DFT results

- monoclinic Cu2SnS3: PET-OMat-S (machine-learned potential) formation enthalpy -0.34 eV/atom; vs experimental value: formation enthalpy -264 kJ/mol (from its formation enthalpy from sulphides)